Computed values

With DFT-PBEsol, we obtain for MoZrV₂Si₄ (space group Pmm2) a formation enthalpy of -0.3 eV per atom.
Calculations on ordered WSe₀.₅Te₁.₅ (space group P3m1) with DFT-PBE (remark: doubtful: it includes the strain energy of another functional's geometry) yield a formation enthalpy of -0.1 eV per atom.
Calculations on SnGe₂Te₃ (space group Cm) with DFT-PBE yield a formation enthalpy of -0.1 eV per atom.
With DFT-PBE, we obtain for Ho2NiGe3 (space group P6/mmm) a formation enthalpy of -0.7 eV per atom.
Calculations on Ni₃Cu₃Sn₂ (space group R3m) with DFT-PBE yield a formation enthalpy of 0.0 eV per atom.
Calculations on ordered In₀.₅Al₀.₅N (space group P3m1) with DFT (LDA) yield a formation enthalpy of -1.0 eV per atom.
Calculations on Hf₂CB (space group R3̄m) with DFT (LDA) yield a formation enthalpy of -0.7 eV per atom.
With PET-OMat-S (machine-learned potential), we obtain for Ir₂Cu (space group P4/mmm) a formation enthalpy of 0.8 eV per atom.
Calculations on breathing pyrochlore CuInCr₄S₈ with DFT-PBEsol (remark: doubtful: it includes the strain energy of another functional's geometry) yield a formation enthalpy of -0.7 eV per atom.
With MACE-MPA-0 (machine-learned potential), we obtain for Tl₂ZnSnS₄ (space group C2/m) a formation enthalpy of -0.4 eV per atom.
With DFT-PBEsol, we obtain for Nb₄CN₃ (space group R3̄m) a formation enthalpy of -1.1 eV per atom.
Calculations on AlSbP₂I₂ (space group P2/m) with DFT-PBE yield a formation enthalpy of 0.0 eV per atom.
With DFT-PBE, we obtain for Ta3VC2N2 (space group P3m1) (remark: doubtful: it includes the strain energy of another functional's geometry) a formation enthalpy of -0.7 eV per atom.
Experimentally, TaN (phase not stated) has a formation enthalpy of -252.3 kJ/mol (298 K). Calculations on θ-TaN with DFT (LDA) (remark: doubtful: it includes the strain energy of another functional's geometry) yield a formation enthalpy of -1.6 eV per atom.
With vdW-DF2, we obtain for Ir₄ZnAlB₄ (space group C2/m) (remark: doubtful: it includes the strain energy of another functional's geometry) a formation enthalpy of -0.3 eV per atom.
In experiments on PtTe2 (P-3m1), the formation enthalpy is -81 kJ/mol (powder, 298.15 K, calorimetry). Calculations on moncheite (PtTe₂) with PBE+D3(BJ) yield a formation enthalpy of -0.4 eV per atom.
Calculations on Ta₄VFe₅B₅ (space group Pmmn) with DFT-PBE yield a formation enthalpy of -0.6 eV per atom.
Measurements on TiN (Fm-3m) find a formation enthalpy of -337.86 kJ/mol (298 K). Calculations on rock-salt TiN (space group Fm-3m) with SCAN yield a formation enthalpy of -2.0 eV per atom.
Calculations on Sr₂YInSe₅ (space group Cmc2₁) with DFT (LDA) (remark: doubtful: it includes the strain energy of another functional's geometry) yield a formation enthalpy of -1.7 eV per atom.
With PET-OMat-S+D3(BJ) (machine-learned potential), we obtain for In4SeS3 (space group P3m1) a formation enthalpy of -0.6 eV per atom.
Calculations on layered perovskite La₂Ag₂Ti₃O₁₀ with r²SCAN+rVV10 (remark: doubtful: it includes the strain energy of another functional's geometry) yield a formation enthalpy of -3.0 eV per atom.
With MACE-MPA-0 (machine-learned potential), we obtain for CuSn2ZnO4 (space group P4/nmm) (remark: doubtful: it includes the strain energy of another functional's geometry) a formation enthalpy of -1.2 eV per atom.
Calculations on Re6PbGeC2 (space group P4/mmm) with DFT-PBE yield a formation enthalpy of 0.7 eV per atom.
Calculations on HfNbTi₂O₈ (space group P422) with revTPSS (remark: doubtful: it includes the strain energy of another functional's geometry) yield a formation enthalpy of -2.9 eV per atom.
With DFT (r2SCAN), we obtain for Pb2HfNbO6 (space group P4/mmm) a formation enthalpy of -2.4 eV per atom.
With r²SCAN+D3(BJ), we obtain for MgSnO₂ (space group P4/nmm) (remark: doubtful: it includes the strain energy of another functional's geometry) a formation enthalpy of -2.0 eV per atom.
Calculations on MnCu₇Sb₄ (space group Amm2) with DFT-PBE yield a formation enthalpy of 0.0 eV per atom.
With DFT (LDA), we obtain for ordered CdS₀.₅Se₀.₅ (space group P4/mmm) a formation enthalpy of -0.5 eV per atom.
As measured, HgO (red, Pnma) has a formation enthalpy of -21.6 kcal/mol (298 K). Calculations on HgO (space group Imm2) with PBE+D4 yield a formation enthalpy of -0.2 eV per atom.
Calculations on Y₂Al₅N₇ (space group R3̄m) with PET-MAD-S 1.6 (machine-learned potential) yield a formation enthalpy of -1.4 eV per atom.
With DFT-PBEsol, we obtain for MnCo (space group P-6m2) a formation enthalpy of 0.0 eV per atom.
With PET-MAD-S 1.6 (machine-learned potential), we obtain for SnSiC2 (space group P3m1) (P3m1 order with 38% unlike pairs) a formation enthalpy of 0.4 eV per atom.